{"compound": "Ge2STe3", "space_group": "P-3m1, #164", "method": "r2SCAN+rVV10", "volume [Å³ per atom]": 25}
{"compound": "AlGaCo", "space_group": "P42/mmc, #131", "system": "+3% uniaxial strain parallel to [001]", "method": "TM", "volume [Å³ per atom]": 15}
{"compound": "In5C3N", "space_group": "P63mc, #186", "system": "under biaxial strain of +0.75% in the (10-10) plane", "method": "r2SCAN meta-GGA", "volume [Å³ per atom]": 17}
{"compound": "CuCaO2", "space_group": "Cmmm, #65", "system": "+0.5% uniaxial strain parallel to [001]", "method": "HSE06 hybrid DFT", "volume [Å³ per atom]": 12}
{"compound": "AlAs", "system": "under biaxial strain of -3% in the (001) plane", "experiment": "unstrained AlAs (F-43m): volume 22.67 Å³/atom (diffraction)", "method": "GFN1-xTB (tight binding)", "volume [Å³ per atom]": 21}
{"compound": "RuW4Nb2Ta", "space_group": "R-3m, #166", "method": "HSE06 hybrid DFT", "volume [Å³ per atom]": 16}
{"compound": "Ru5NiMoTi", "space_group": "Pmm2, #25", "method": "DFT (PBEsol)", "volume [Å³ per atom]": 13}
{"compound": "Al2B4N3As3", "space_group": "Amm2, #38", "method": "r2SCAN+D3(BJ)", "volume [Å³ per atom]": 14}
{"compound": "Ni2TiSi6", "space_group": "Immm, #71", "system": "under biaxial strain of +1% in the (010) plane", "method": "DFT (PBEsol)", "volume [Å³ per atom]": 14}
{"compound": "W2Ta12TiZr", "space_group": "Fm-3, #202", "system": "+1% uniaxial strain parallel to [110]", "method": "DFT (PBEsol)", "volume [Å³ per atom]": 18}
{"compound": "Sn2Ge6Se6TeS", "space_group": "Imm2", "method": "DFT (PBEsol)", "volume [Å³ per atom]": 23}
{"compound": "Cu2AlInO4", "space_group": "R-3m", "method": "r2SCAN meta-GGA", "volume [Å³ per atom]": 12}
{"compound": "NbAlMg2O6", "space_group": "Fm-3m, #225", "method": "SevenNet-l3i5 (machine-learned potential)", "volume [Å³ per atom]": 11}
{"compound": "Sb2S2Se", "space_group": "Pnnm, #58", "method": "DFT (PBEsol)", "volume [Å³ per atom]": 26}
{"compound": "NiCo3Ti2SiGe3", "space_group": "P1, #1", "method": "r2SCAN meta-GGA", "volume [Å³ per atom]": 13}
{"compound": "AgAl3Bi2Se2", "space_group": "P-4m2", "system": "at 1 GPa", "method": "HSE06 hybrid DFT", "volume [Å³ per atom]": 28}
{"compound": "Cs4Se2TeS3", "space_group": "Cc, #9", "system": "62% unlike-species pairs, P1 ordering", "method": "r2SCAN meta-GGA", "volume [Å³ per atom]": 38}
{"compound": "PdMnS2", "space_group": "R-3m, #166", "method": "DFT (PBEsol)", "volume [Å³ per atom]": 15}
{"compound": "RhMgSi2", "space_group": "P21/m, #11", "method": "HSEsol", "volume [Å³ per atom]": 16}
{"compound": "GdNbO4", "space_group": "C2/c", "system": "+3% biaxial strain in the (001) plane", "method": "DFT (PBEsol)", "volume [Å³ per atom]": 13}
{"compound": "AlNiGe", "space_group": "F-43m, #216", "method": "mBEEF", "volume [Å³ per atom]": 14}
{"compound": "PbAg2BaSSe3", "space_group": "Cm, #8", "method": "r2SCAN meta-GGA", "volume [Å³ per atom]": 28}
{"compound": "NiRuMo2Si2", "space_group": "P-4m2, #115", "method": "MACE-MPA-0 (machine-learned potential)", "volume [Å³ per atom]": 16}
{"compound": "Al2In4P3Sb2As", "space_group": "R3, #146", "method": "r2SCAN meta-GGA", "volume [Å³ per atom]": 27}